Relaxed structures from a DFT study of interstitial Ni in Si2CN4 (Aea2)

They can include metastable forms and reference structures, such as a clean host or a free molecule. Learned potentials proposed many of the starting structures, and made any amorphous part.

A periodic cell (C12N48NiSi24, charge +1, net moment 1 μB), relaxed in HSE06 with forces of up to 0.14 eV/Å left:
85
Lattice="10.9346 0 0 5.4673 -6.963 -7.2743 5.4673 6.963 -7.2743" pbc="T T T"
C 16.395 0.011 -14.355
C 10.929 0.008 -14.296
N 13.814 -1.095 -11.871
C 19.069 -0.06 -11.892
C 13.673 0.096 -11.898
N 18.908 1.129 -11.892
N 13.532 1.283 -11.871
N 19.225 -1.249 -11.841
Si 7.632 -4.196 -9.713
Si 13.13 -4.11 -9.735
Si 10.377 -2.842 -9.729
Si 15.857 -2.802 -9.694
Si 11.451 2.807 -9.725
Si 16.908 2.804 -9.691
Si 8.706 4.101 -9.707
Si 14.187 4.157 -9.691
N 10.756 -1.213 -9.503
C 10.931 -0.024 -9.531
N 11.106 1.163 -9.512
N 16.21 -1.186 -9.383
C 16.36 0.002 -9.424
N 16.51 1.191 -9.403
N 11.614 -3.808 -8.979
N 17.063 -3.799 -8.962
N 8.865 -3.215 -8.978
N 14.339 -3.19 -8.951
N 12.964 3.182 -8.965
N 10.224 3.754 -8.966
N 15.706 3.81 -8.958
N 7.507 3.109 -8.945
Si 5.975 -4.135 -7.277
Si 11.444 -4.142 -7.29
Si 8.719 -2.809 -7.318
Si 14.166 -2.823 -7.275
Si 7.669 2.839 -7.258
Si 13.104 2.807 -7.286
Si 10.39 4.167 -7.308
Si 15.844 4.159 -7.277
N 8.384 -1.125 -7.169
C 13.609 -0.013 -7.053
N 10.8 5.784 -7.075
N 5.652 -5.77 -6.996
N 11.062 -5.761 -7.042
N 13.776 -1.2 -7.034
C 8.255 0.044 -6.999
N 13.432 1.173 -7.015
N 5.27 5.786 -6.999
N 8.153 1.243 -6.74
N 8.862 3.873 -6.55
N 12.956 -3.807 -6.532
N 7.482 -3.704 -6.532
N 10.228 -3.153 -6.545
N 15.683 -3.175 -6.532
N 6.133 3.175 -6.546
N 11.586 3.183 -6.543
N 14.332 3.762 -6.538
Si 13.109 -4.194 -4.858
Si 7.659 -4.065 -4.86
Si 4.886 -2.813 -4.857
Si 10.413 -2.814 -4.861
Si 5.972 2.821 -4.878
Si 11.389 2.834 -4.874
Si 14.143 4.096 -4.862
Si 8.723 4.26 -4.878
C 10.819 0.016 -4.673
N 10.716 1.238 -4.657
Ni 8.618 1.36 -4.68
N 5.161 -1.154 -4.612
N 10.876 -1.174 -4.642
C 5.463 0.002 -4.631
N 5.809 1.158 -4.602
N 11.6 -3.801 -4.099
N 6.146 -3.725 -4.111
N 3.394 -3.234 -4.104
N 8.875 -3.078 -4.113
N 12.927 3.089 -4.128
N 7.497 3.251 -4.146
N 4.729 3.723 -4.118
N 10.227 3.864 -4.112
N 8.168 1.205 -2.561
C 8.245 0.013 -2.312
N 2.848 -1.239 -2.166
C 2.682 -0.052 -2.197
N 2.509 1.135 -2.181
N 8.349 -1.156 -2.108

A periodic cell (C12N48NiSi24), relaxed in HSE06 with forces of up to 0.14 eV/Å left:
85
Lattice="10.9346 0 0 5.4673 -6.963 -7.2743 5.4673 6.963 -7.2743" pbc="T T T"
C 10.904 0.078 -14.362
C 16.407 -0.018 -14.297
Ni 12.297 -1.371 -13.067
C 13.314 -0.093 -12.17
N 13.74 -1.273 -11.89
N 19.326 -1.185 -11.867
C 19.159 0.003 -11.885
N 13.519 1.111 -11.888
N 18.995 1.19 -11.858
Si 13.154 -4.188 -9.676
Si 7.69 -4.135 -9.696
Si 10.43 -2.822 -9.679
Si 15.868 -2.807 -9.713
Si 11.477 2.801 -9.706
Si 16.953 2.816 -9.698
Si 14.203 4.112 -9.72
Si 8.755 4.154 -9.692
N 16.18 -1.166 -9.478
C 16.379 0.014 -9.483
N 10.799 -1.197 -9.419
C 10.949 -0.008 -9.444
N 11.088 1.183 -9.411
N 16.584 1.194 -9.427
N 17.121 -3.718 -8.96
N 10.271 3.784 -8.954
N 15.726 3.782 -8.952
N 11.64 -3.803 -8.937
N 8.913 -3.184 -8.941
N 14.371 -3.205 -8.941
N 7.533 3.183 -8.947
N 12.992 3.159 -8.949
Si 11.475 -4.165 -7.262
Si 5.998 -4.077 -7.296
Si 8.738 -2.833 -7.264
Si 14.201 -2.817 -7.271
Si 7.693 2.81 -7.278
Si 13.166 2.811 -7.275
Si 10.437 4.125 -7.275
Si 15.864 4.172 -7.296
N 5.494 -5.701 -7.148
C 13.682 0 -7.052
N 11.118 -5.795 -7.002
N 8.367 -1.197 -7.019
N 13.81 -1.191 -7.036
C 8.142 -0.02 -7.044
N 7.9 1.156 -7.019
N 13.554 1.191 -7.012
N 5.336 5.822 -7.001
N 10.766 5.759 -7.001
N 7.512 -3.808 -6.535
N 12.991 -3.791 -6.517
N 10.254 -3.195 -6.519
N 15.725 -3.135 -6.519
N 11.662 3.172 -6.522
N 6.221 3.335 -6.486
N 8.955 3.69 -6.52
N 14.383 3.792 -6.524
Si 7.678 -4.245 -4.86
Si 13.159 -4.141 -4.842
Si 4.962 -2.811 -4.836
Si 10.4 -2.838 -4.843
Si 6.018 2.824 -4.837
Si 11.49 2.802 -4.849
Si 8.739 4.092 -4.847
Si 14.222 4.146 -4.841
C 5.456 0.01 -4.662
N 5.574 1.203 -4.717
N 5.33 -1.178 -4.567
N 10.743 -1.198 -4.591
C 10.94 -0.016 -4.622
N 11.136 1.168 -4.602
N 6.166 -3.804 -4.105
N 11.643 -3.781 -4.095
N 3.441 -3.17 -4.093
N 8.891 -3.231 -4.109
N 7.547 3.077 -4.084
N 13.005 3.175 -4.1
N 4.8 3.784 -4.081
N 10.263 3.761 -4.102
N 2.91 -1.181 -2.155
N 8.392 -1.221 -2.159
C 2.734 0.006 -2.181
C 8.208 -0.036 -2.167
N 2.549 1.19 -2.154
N 8.029 1.147 -2.113

A periodic cell (C12N48NiSi24, charge -1, net moment 1 μB), relaxed in HSE06 with forces of up to 0.16 eV/Å left:
85
Lattice="10.9346 0 0 5.4673 -6.963 -7.2743 5.4673 6.963 -7.2743" pbc="T T T"
C 16.398 -0.013 -14.327
C 11.187 0.04 -14.161
Ni 12.313 -0.945 -13.108
C 13.431 0.06 -12.081
N 13.776 -1.178 -11.886
N 19.314 -1.193 -11.868
C 19.14 -0.007 -11.898
N 18.956 1.177 -11.87
N 13.749 1.214 -11.671
Si 13.145 -4.155 -9.704
Si 7.662 -4.147 -9.708
Si 10.406 -2.833 -9.699
Si 15.87 -2.813 -9.707
Si 11.478 2.796 -9.697
Si 16.937 2.815 -9.697
Si 8.741 4.134 -9.701
Si 14.208 4.151 -9.701
N 10.748 -1.197 -9.45
N 16.186 -1.171 -9.464
C 10.932 -0.012 -9.454
C 16.39 0.008 -9.473
N 11.101 1.173 -9.397
N 16.611 1.185 -9.419
N 17.111 -3.737 -8.951
N 12.988 3.18 -8.951
N 10.255 3.77 -8.954
N 11.634 -3.781 -8.945
N 8.901 -3.216 -8.949
N 14.366 -3.2 -8.945
N 7.521 3.173 -8.948
N 15.719 3.775 -8.949
N 16.306 -5.785 -7.292
Si 5.968 -4.218 -7.29
Si 11.469 -4.155 -7.273
Si 8.705 -2.88 -7.269
Si 14.213 -2.832 -7.271
Si 7.679 2.779 -7.277
Si 13.15 2.813 -7.278
Si 10.403 4.128 -7.277
Si 15.89 4.168 -7.271
C 8.18 -0.055 -7.057
C 13.673 -0.011 -7.051
N 8.052 1.139 -7.05
N 11.118 -5.792 -7.039
N 8.307 -1.247 -7.017
N 13.841 -1.197 -7.019
N 13.501 1.176 -7.029
N 5.344 5.762 -6.954
N 10.75 5.765 -7.026
N 7.511 -3.879 -6.529
N 12.978 -3.779 -6.518
N 10.234 -3.208 -6.523
N 15.726 -3.182 -6.523
N 6.156 3.128 -6.535
N 11.636 3.181 -6.527
N 8.903 3.735 -6.525
N 14.372 3.764 -6.524
Si 10.395 -2.815 -4.852
Si 6.007 2.787 -4.853
Si 11.462 2.826 -4.851
Si 14.211 4.138 -4.857
Si 8.714 4.179 -4.854
Si 7.707 -4.222 -4.832
Si 13.134 -4.152 -4.846
Si 4.962 -2.856 -4.849
N 5.341 -1.226 -4.569
N 10.81 -1.187 -4.642
C 5.486 -0.036 -4.607
C 10.952 0.003 -4.642
N 5.629 1.155 -4.592
N 11.1 1.192 -4.602
N 6.165 -3.837 -4.099
N 11.621 -3.776 -4.097
N 3.435 -3.201 -4.101
N 8.871 -3.123 -4.114
N 7.519 3.153 -4.105
N 12.981 3.186 -4.108
N 4.781 3.747 -4.097
N 10.24 3.786 -4.108
N 2.911 -1.196 -2.182
C 2.724 -0.01 -2.214
C 8.206 -0.006 -2.164
N 2.543 1.173 -2.211
N 8.002 1.173 -2.18
N 8.388 -1.19 -2.108

A periodic cell (C12N48NiSi24, charge -3, net moment 1 μB), relaxed in HSE06 with forces of up to 0.11 eV/Å left:
85
Lattice="10.9346 0 0 5.4673 -6.963 -7.2743 5.4673 6.963 -7.2743" pbc="T T T"
C 10.91 0.024 -14.263
C 16.302 0.029 -14.343
N 13.904 -1.159 -11.874
N 19.348 -1.207 -11.902
C 13.746 0.034 -11.886
C 19.144 -0.028 -11.872
N 13.588 1.227 -11.861
N 18.944 1.151 -11.777
Si 7.642 -4.151 -9.684
Si 10.42 -2.843 -9.674
Si 15.842 -2.824 -9.656
Si 11.523 2.821 -9.669
Si 16.924 2.839 -9.691
Si 8.747 4.119 -9.69
Si 13.209 -4.198 -9.63
Si 14.192 4.254 -9.65
N 16.294 -1.184 -9.502
C 10.921 -0.004 -9.482
C 16.419 0.008 -9.476
N 11.078 1.184 -9.496
N 10.733 -1.19 -9.448
N 16.57 1.198 -9.419
N 11.641 -3.788 -8.937
N 17.082 -3.773 -8.897
N 8.893 -3.217 -8.936
N 14.328 -3.063 -8.881
N 13.04 3.114 -8.931
N 7.518 3.178 -8.928
N 10.259 3.766 -8.935
N 15.737 3.811 -8.926
Si 11.493 -4.16 -7.266
Si 8.75 -2.843 -7.263
Si 7.674 2.824 -7.254
Si 15.861 4.149 -7.253
Si 10.409 4.166 -7.263
Si 5.952 -4.099 -7.217
Si 14.066 -2.621 -7.168
Si 13.132 2.671 -7.211
N 8.357 -1.196 -7.072
C 8.195 -0.009 -7.073
N 10.589 5.824 -7.069
N 11.016 -5.756 -7
N 8.02 1.178 -7.032
N 5.306 5.793 -6.965
N 5.603 -5.747 -6.947
N 13.298 1.12 -6.757
N 13.45 -1.216 -6.662
N 13.011 -3.903 -6.516
N 7.504 -3.76 -6.495
N 10.25 -3.209 -6.532
N 15.686 -3.091 -6.501
N 6.176 3.204 -6.497
N 11.663 3.341 -6.506
N 14.384 3.716 -6.504
N 8.898 3.766 -6.499
C 12.867 -0.062 -6.293
C 11.737 -0.054 -5.32
Si 10.517 -2.692 -4.883
Si 11.492 2.747 -4.892
Si 13.14 -4.177 -4.841
Si 7.744 -4.076 -4.811
Si 4.942 -2.802 -4.826
N 11.016 -1.117 -4.813
N 11.179 1.113 -4.81
Si 6.025 2.829 -4.819
Si 8.758 4.13 -4.813
Si 14.207 4.103 -4.85
C 5.471 0.008 -4.573
N 5.664 1.19 -4.597
N 5.283 -1.174 -4.498
N 11.638 -3.793 -4.086
N 6.204 -3.747 -4.075
N 3.452 -3.243 -4.071
N 8.955 -3.066 -4.099
Ni 9.644 0.157 -4.085
N 7.52 3.204 -4.062
N 12.975 3.208 -4.063
N 10.246 3.703 -4.053
N 4.786 3.768 -4.075
C 8.528 0.031 -2.523
N 2.901 -1.204 -2.189
C 2.709 -0.02 -2.205
N 2.525 1.165 -2.158
N 8.09 1.179 -2.07
N 8.274 -1.145 -1.992

A periodic cell (C12N48NiSi24, charge +1, net moment 1 μB), relaxed in HSE06 with forces of up to 0.11 eV/Å left:
85
Lattice="10.9346 0 0 5.4673 -6.963 -7.2743 5.4673 6.963 -7.2743" pbc="T T T"
C 11.002 -0.051 -14.304
C 16.328 0.025 -14.316
Ni 11.205 -1.257 -11.975
N 13.373 -1.257 -11.934
N 19.665 -1.116 -11.906
C 13.52 -0.039 -11.949
C 19.208 0.012 -11.918
N 13.62 1.149 -11.918
N 18.811 1.137 -11.887
N 10.895 -1.214 -9.843
Si 13.128 -4.17 -9.685
Si 7.647 -4.096 -9.737
Si 10.402 -2.87 -9.733
Si 15.828 -2.753 -9.711
Si 11.45 2.784 -9.679
Si 16.905 2.878 -9.71
Si 14.162 4.15 -9.69
Si 8.722 4.165 -9.727
C 10.975 -0.026 -9.575
C 16.348 0.065 -9.475
N 16.52 1.251 -9.458
N 16.17 -1.122 -9.447
N 11.075 1.14 -9.341
N 17.07 -3.729 -8.982
N 14.327 -3.16 -8.957
N 8.883 -3.145 -8.969
N 7.485 3.232 -8.965
N 10.229 3.777 -8.963
N 11.609 -3.781 -8.941
N 12.971 3.136 -8.949
N 15.701 3.859 -8.946
Si 5.993 -4.164 -7.33
Si 11.426 -4.133 -7.265
Si 8.7 -2.814 -7.282
Si 14.183 -2.833 -7.27
Si 7.661 2.801 -7.311
Si 13.108 2.799 -7.265
Si 15.874 4.117 -7.259
Si 10.366 4.162 -7.285
N 5.669 -5.85 -7.226
C 8.181 -0.01 -7.09
N 8.098 1.184 -7.116
N 11.014 -5.749 -7.003
N 8.269 -1.206 -7.024
N 13.887 -1.192 -6.977
C 13.668 -0.011 -6.998
N 13.451 1.169 -6.968
N 10.696 5.8 -7.024
N 5.423 5.717 -6.763
N 7.497 -3.826 -6.542
N 12.947 -3.786 -6.528
N 15.686 -3.288 -6.531
N 10.221 -3.13 -6.532
N 6.131 3.081 -6.545
N 11.594 3.211 -6.535
N 8.849 3.785 -6.537
N 14.338 3.785 -6.543
Si 7.685 -4.172 -4.859
Si 13.087 -4.148 -4.856
Si 4.94 -2.932 -4.859
Si 10.369 -2.752 -4.856
Si 5.988 2.676 -4.873
Si 11.403 2.895 -4.856
Si 8.632 4.129 -4.867
Si 14.2 4.15 -4.876
N 5.377 -1.325 -4.602
N 10.675 -1.104 -4.61
C 5.5 -0.135 -4.634
C 10.866 0.081 -4.603
N 5.629 1.058 -4.616
N 11.053 1.267 -4.545
N 6.146 -3.925 -4.105
N 11.598 -3.711 -4.107
N 3.421 -3.251 -4.108
N 8.866 -3.177 -4.096
N 7.491 3.076 -4.106
N 12.915 3.31 -4.114
N 4.753 3.648 -4.123
N 10.177 3.894 -4.127
N 2.923 -1.145 -2.268
C 2.739 0.041 -2.293
N 2.556 1.229 -2.279
N 8.267 -1.203 -2.149
C 8.15 -0.01 -2.143
N 8.03 1.181 -2.076

A periodic cell (C12N48NiSi24, charge +1, net moment 1 μB), relaxed in DD-RSH-CAM with forces of up to 0.12 eV/Å left:
85
Lattice="10.9346 0 0 5.4673 -6.963 -7.2743 5.4673 6.963 -7.2743" pbc="T T T"
C 16.394 0.008 -14.372
C 10.92 0.007 -14.325
N 19.276 -1.218 -11.869
N 13.841 -1.098 -11.904
C 19.088 -0.04 -11.912
C 13.666 0.08 -11.92
N 18.899 1.138 -11.911
N 13.493 1.256 -11.891
Si 7.63 -4.181 -9.702
Si 13.13 -4.102 -9.715
Si 10.377 -2.837 -9.713
Si 15.857 -2.8 -9.684
Si 11.45 2.807 -9.709
Si 16.91 2.811 -9.685
Si 8.709 4.118 -9.695
Si 14.184 4.149 -9.682
N 10.723 -1.196 -9.517
C 10.922 -0.019 -9.542
C 16.371 0.006 -9.456
N 11.12 1.157 -9.526
N 16.195 -1.172 -9.421
N 16.551 1.184 -9.438
N 11.622 -3.782 -8.955
N 8.875 -3.23 -8.956
N 17.072 -3.772 -8.939
N 14.348 -3.196 -8.933
N 7.495 3.151 -8.931
N 12.95 3.203 -8.942
N 10.215 3.738 -8.947
N 15.69 3.779 -8.936
Si 5.973 -4.139 -7.266
Si 11.444 -4.144 -7.277
Si 8.718 -2.822 -7.301
Si 14.167 -2.816 -7.264
Si 7.669 2.842 -7.256
Si 13.105 2.809 -7.272
Si 10.392 4.161 -7.293
Si 15.844 4.157 -7.266
N 8.397 -1.138 -7.16
N 11.091 -5.774 -7.063
C 13.616 -0.008 -7.063
N 10.767 5.791 -7.097
N 5.666 -5.783 -7.027
N 13.811 -1.183 -7.045
C 8.239 0.026 -7.039
N 13.415 1.168 -7.03
N 16.171 5.796 -7.033
N 8.106 1.218 -6.816
N 12.943 -3.773 -6.513
N 7.475 -3.704 -6.515
N 10.217 -3.181 -6.523
N 15.674 -3.195 -6.515
N 6.148 3.204 -6.523
N 11.599 3.203 -6.52
N 14.34 3.748 -6.518
N 8.879 3.829 -6.523
Si 10.406 -2.821 -4.85
Si 5.98 2.83 -4.861
Si 11.394 2.835 -4.859
Si 14.149 4.11 -4.85
Si 8.726 4.246 -4.862
Si 13.111 -4.179 -4.848
Si 7.657 -4.081 -4.847
Si 4.894 -2.816 -4.848
N 10.813 -1.168 -4.657
C 5.502 -0.002 -4.656
C 10.823 0.017 -4.684
N 10.752 1.23 -4.669
Ni 8.514 1.273 -4.703
N 5.187 -1.147 -4.639
N 5.875 1.144 -4.635
N 11.611 -3.774 -4.082
N 6.153 -3.715 -4.09
N 3.405 -3.232 -4.088
N 8.886 -3.124 -4.092
N 12.92 3.134 -4.106
N 7.487 3.279 -4.112
N 4.723 3.705 -4.095
N 10.214 3.829 -4.089
N 8.116 1.198 -2.512
C 8.231 0.011 -2.307
N 2.889 -1.208 -2.193
C 2.691 -0.034 -2.222
N 2.488 1.141 -2.215
N 8.369 -1.155 -2.148

A periodic cell (C12N48NiSi24), relaxed in DD-RSH-CAM with forces of up to 0.23 eV/Å left:
85
Lattice="10.9346 0 0 5.4673 -6.963 -7.2743 5.4673 6.963 -7.2743" pbc="T T T"
C 10.897 0.083 -14.386
C 16.411 -0.019 -14.315
C 13.231 -0.102 -12.258
N 13.728 -1.272 -11.949
N 19.357 -1.173 -11.894
C 19.161 0.004 -11.905
N 13.485 1.091 -11.925
N 18.972 1.18 -11.88
Si 13.158 -4.186 -9.666
Si 7.691 -4.132 -9.676
Si 10.435 -2.819 -9.665
Si 15.875 -2.804 -9.694
Si 11.477 2.806 -9.69
Si 16.951 2.812 -9.688
Si 14.2 4.108 -9.713
Si 8.754 4.155 -9.678
N 16.163 -1.157 -9.49
C 10.952 -0.005 -9.465
C 16.383 0.013 -9.499
N 16.614 1.182 -9.451
N 10.78 -1.184 -9.444
N 11.112 1.175 -9.435
N 11.652 -3.785 -8.916
N 17.129 -3.704 -8.932
N 8.927 -3.2 -8.922
N 14.387 -3.229 -8.921
N 7.517 3.209 -8.922
N 12.983 3.183 -8.926
N 10.256 3.762 -8.927
N 15.715 3.758 -8.93
Si 6.007 -4.067 -7.276
Si 8.74 -2.822 -7.254
Si 14.201 -2.818 -7.261
Si 7.699 2.814 -7.263
Si 13.16 2.808 -7.262
Si 10.437 4.124 -7.255
Si 15.853 4.174 -7.287
N 5.537 -5.715 -7.167
Si 11.476 -4.166 -7.248
N 13.844 -1.182 -7.057
C 8.144 -0.008 -7.056
C 13.683 -0.002 -7.068
N 11.148 -5.807 -7.026
N 8.406 -1.17 -7.043
N 7.864 1.154 -7.031
N 13.524 1.178 -7.033
N 5.319 5.833 -7.012
N 10.747 5.768 -7.024
N 7.505 -3.766 -6.512
N 12.984 -3.771 -6.498
N 10.244 -3.213 -6.503
N 15.711 -3.165 -6.497
N 11.67 3.191 -6.494
N 8.959 3.678 -6.494
N 14.393 3.765 -6.501
N 6.243 3.395 -6.45
Ni 6.813 5.509 -5.827
Si 7.672 -4.266 -4.849
Si 13.155 -4.14 -4.83
Si 4.959 -2.815 -4.822
Si 10.399 -2.841 -4.832
Si 6.019 2.818 -4.816
Si 11.496 2.798 -4.829
Si 8.758 4.11 -4.819
Si 14.223 4.147 -4.826
C 5.451 0.01 -4.691
N 5.601 1.193 -4.749
N 5.291 -1.166 -4.606
N 10.721 -1.191 -4.61
C 10.942 -0.02 -4.636
N 11.161 1.154 -4.62
N 6.175 -3.773 -4.078
N 11.653 -3.758 -4.073
N 8.901 -3.257 -4.092
N 3.445 -3.19 -4.071
N 7.538 3.108 -4.066
N 13.004 3.194 -4.074
N 10.268 3.739 -4.071
N 4.796 3.768 -4.062
N 2.936 -1.168 -2.173
N 8.42 -1.211 -2.185
C 2.737 0.008 -2.195
C 8.212 -0.037 -2.189
N 2.53 1.182 -2.173
N 8.01 1.136 -2.14

A periodic cell (C12N48NiSi24), relaxed in DD-RSH-CAM:
85
Lattice="10.9346 0 0 5.4673 -6.963 -7.2743 5.4673 6.963 -7.2743" pbc="T T T"
C 10.856 0.068 -14.422
C 16.41 -0.017 -14.324
C 13.377 -0.061 -12.151
N 13.819 -1.235 -11.871
N 19.353 -1.175 -11.896
C 19.158 0.002 -11.909
N 18.969 1.178 -11.885
N 13.574 1.134 -11.838
Si 13.152 -4.179 -9.672
Si 7.684 -4.136 -9.682
Si 10.425 -2.82 -9.67
Si 15.87 -2.81 -9.698
Si 11.473 2.805 -9.688
Si 16.948 2.807 -9.694
Si 14.199 4.119 -9.708
Si 8.748 4.151 -9.681
N 16.172 -1.164 -9.49
C 10.947 -0.006 -9.469
C 16.39 0.006 -9.498
N 16.619 1.175 -9.453
N 10.771 -1.185 -9.45
N 11.111 1.173 -9.44
N 11.647 -3.78 -8.922
N 17.124 -3.712 -8.934
N 8.919 -3.208 -8.922
N 14.383 -3.23 -8.922
N 7.511 3.207 -8.925
N 12.977 3.19 -8.928
N 15.71 3.748 -8.936
N 10.251 3.763 -8.927
Si 11.475 -4.164 -7.254
Si 5.998 -4.085 -7.278
Si 8.735 -2.832 -7.254
Si 14.199 -2.818 -7.263
Si 7.692 2.813 -7.264
Si 13.153 2.807 -7.265
Si 10.428 4.127 -7.255
Si 15.848 4.157 -7.289
N 5.517 -5.725 -7.184
N 13.84 -1.182 -7.058
C 8.152 -0.015 -7.056
C 13.678 -0.003 -7.072
N 16.202 5.825 -7.058
N 11.146 -5.805 -7.034
N 8.4 -1.18 -7.039
N 7.89 1.152 -7.034
N 13.516 1.177 -7.039
N 10.745 5.771 -7.033
N 7.503 -3.789 -6.509
N 12.98 -3.768 -6.5
N 10.241 -3.219 -6.504
N 15.709 -3.169 -6.498
N 11.661 3.189 -6.499
N 6.221 3.349 -6.468
N 8.945 3.695 -6.494
N 14.383 3.76 -6.502
Ni 6.816 5.554 -5.826
Si 7.686 -4.236 -4.836
Si 13.152 -4.144 -4.833
Si 4.958 -2.821 -4.823
Si 10.401 -2.835 -4.837
Si 6.013 2.817 -4.823
Si 11.489 2.798 -4.834
Si 8.751 4.122 -4.82
Si 14.215 4.145 -4.828
C 5.46 0.001 -4.675
N 5.611 1.184 -4.727
N 5.303 -1.177 -4.593
N 10.736 -1.191 -4.617
C 10.954 -0.02 -4.641
N 11.172 1.152 -4.625
N 6.174 -3.787 -4.081
N 11.648 -3.761 -4.079
N 3.444 -3.195 -4.075
N 8.898 -3.222 -4.092
N 7.53 3.125 -4.07
N 12.994 3.195 -4.078
N 10.258 3.728 -4.075
N 4.787 3.762 -4.067
N 2.933 -1.172 -2.178
N 8.415 -1.203 -2.184
C 2.733 0.004 -2.201
C 8.207 -0.029 -2.191
N 2.524 1.178 -2.178
N 8.004 1.143 -2.147

A periodic cell (C12N48NiSi24, charge -1, net moment 1 μB), relaxed in DD-RSH-CAM with forces of up to 0.15 eV/Å left:
85
Lattice="10.9346 0 0 5.4673 -6.963 -7.2743 5.4673 6.963 -7.2743" pbc="T T T"
C 16.404 -0.016 -14.344
C 11.095 0.079 -14.231
Ni 12.296 -0.784 -13.146
C 13.506 0.083 -12.071
N 19.343 -1.187 -11.897
C 19.143 -0.011 -11.921
N 18.941 1.163 -11.895
N 13.815 -1.173 -11.838
N 13.843 1.22 -11.616
Si 13.147 -4.157 -9.692
Si 7.66 -4.146 -9.693
Si 10.408 -2.84 -9.683
Si 15.868 -2.815 -9.698
Si 11.478 2.795 -9.684
Si 16.935 2.804 -9.685
Si 8.739 4.129 -9.686
Si 14.207 4.149 -9.693
N 10.736 -1.193 -9.481
N 16.172 -1.168 -9.488
C 10.934 -0.017 -9.472
C 16.399 -0.001 -9.493
N 11.121 1.159 -9.422
N 16.65 1.163 -9.44
N 11.644 -3.768 -8.925
N 17.123 -3.71 -8.937
N 8.91 -3.24 -8.927
N 14.372 -3.218 -8.924
N 7.51 3.189 -8.925
N 12.973 3.203 -8.929
N 10.243 3.747 -8.931
N 15.704 3.74 -8.936
N 16.218 -5.763 -7.399
Si 5.949 -4.22 -7.294
Si 11.466 -4.159 -7.261
Si 14.209 -2.833 -7.257
Si 7.674 2.778 -7.26
Si 13.145 2.809 -7.266
Si 10.4 4.127 -7.261
Si 15.879 4.171 -7.271
Si 8.699 -2.895 -7.248
N 11.146 -5.806 -7.063
C 8.178 -0.059 -7.065
C 13.661 -0.014 -7.074
N 8.016 1.125 -7.06
N 13.464 1.161 -7.057
N 8.341 -1.242 -7.032
N 13.853 -1.19 -7.043
N 10.729 5.773 -7.047
N 16.212 5.779 -7.033
N 7.497 -3.898 -6.508
N 12.966 -3.768 -6.5
N 10.224 -3.236 -6.5
N 15.713 -3.198 -6.502
N 6.163 3.155 -6.514
N 11.639 3.196 -6.507
N 8.897 3.744 -6.503
N 14.376 3.737 -6.505
Si 7.739 -4.239 -4.805
Si 13.141 -4.153 -4.834
Si 4.972 -2.862 -4.836
Si 10.402 -2.82 -4.838
Si 6.008 2.785 -4.842
Si 11.464 2.818 -4.837
Si 14.21 4.131 -4.847
Si 8.717 4.192 -4.82
N 10.8 -1.183 -4.667
C 10.969 -0.005 -4.663
N 5.317 -1.217 -4.581
C 5.486 -0.038 -4.62
N 5.651 1.144 -4.614
N 11.145 1.173 -4.627
N 6.185 -3.833 -4.081
N 11.638 -3.764 -4.078
N 3.45 -3.221 -4.078
N 8.888 -3.123 -4.097
N 7.508 3.172 -4.084
N 12.976 3.196 -4.089
N 4.778 3.74 -4.081
N 10.234 3.751 -4.086
N 2.934 -1.187 -2.188
C 2.724 -0.011 -2.224
C 8.204 -0.006 -2.19
N 2.518 1.162 -2.22
N 7.983 1.163 -2.207
N 8.399 -1.181 -2.146

A periodic cell (C12N48NiSi24, charge -2), relaxed in DD-RSH-CAM with forces of up to 0.12 eV/Å left:
85
Lattice="10.9346 0 0 5.4673 -6.963 -7.2743 5.4673 6.963 -7.2743" pbc="T T T"
C 16.517 -0.065 -14.338
C 10.824 0.042 -14.344
C 13.604 0.149 -12.626
N 13.824 -1.138 -12.365
N 19.301 -1.151 -11.891
C 19.152 0.035 -11.888
N 13.448 1.116 -11.787
N 19.004 1.221 -11.843
Si 7.671 -4.296 -9.674
Si 13.148 -4.123 -9.705
Si 10.387 -2.84 -9.665
Si 15.876 -2.821 -9.695
Si 11.468 2.802 -9.694
Si 16.933 2.819 -9.679
Si 14.194 4.136 -9.705
Si 8.712 4.267 -9.588
N 16.179 -1.168 -9.465
C 10.937 -0.018 -9.465
C 16.363 0.008 -9.498
N 16.56 1.183 -9.472
N 10.722 -1.193 -9.432
N 11.134 1.156 -9.438
N 11.644 -3.775 -8.921
N 17.092 -3.761 -8.928
N 8.897 -3.265 -8.928
N 14.371 -3.204 -8.916
N 7.506 3.156 -8.938
N 12.971 3.209 -8.919
N 10.25 3.736 -8.933
N 15.698 3.768 -8.921
Si 11.489 -4.189 -7.253
Si 5.962 -4.134 -7.262
Si 8.712 -2.897 -7.269
Si 14.198 -2.813 -7.25
Si 7.676 2.769 -7.276
Si 13.158 2.824 -7.254
Si 10.426 4.085 -7.273
Si 15.872 4.17 -7.256
N 5.426 -5.731 -7.055
N 13.822 -1.176 -7.06
C 8.155 -0.071 -7.079
C 13.682 0.007 -7.077
N 7.911 1.097 -7.075
N 13.542 1.189 -7.055
N 11.288 -5.856 -7.049
N 8.388 -1.241 -7.046
N 10.871 5.718 -7.038
N 16.144 5.82 -7.043
Ni 8.247 6.407 -7.043
N 7.469 -3.797 -6.509
N 12.974 -3.749 -6.474
N 10.226 -3.277 -6.5
N 15.699 -3.146 -6.479
N 6.178 3.23 -6.508
N 11.661 3.165 -6.497
N 8.964 3.597 -6.508
N 14.373 3.775 -6.485
Si 8.715 4.245 -4.905
Si 7.662 -4.251 -4.836
Si 13.164 -4.092 -4.791
Si 4.934 -2.778 -4.798
Si 10.385 -2.84 -4.84
Si 11.449 2.82 -4.824
Si 6.009 2.87 -4.832
Si 14.173 4.149 -4.808
N 10.727 -1.187 -4.681
C 10.907 -0.005 -4.667
N 5.316 -1.136 -4.591
C 5.488 0.044 -4.622
N 5.685 1.219 -4.628
N 11.062 1.175 -4.636
N 6.152 -3.758 -4.076
N 11.634 -3.751 -4.069
N 8.884 -3.213 -4.09
N 12.951 3.199 -4.064
N 7.5 3.274 -4.075
N 4.759 3.785 -4.071
N 10.218 3.79 -4.088
N 3.412 -3.091 -4.03
N 2.5 1.045 -2.358
C 8.213 0.006 -2.257
N 8.029 1.184 -2.268
N 8.397 -1.172 -2.213
N 2.923 -1.191 -1.702
C 2.687 0.107 -1.488
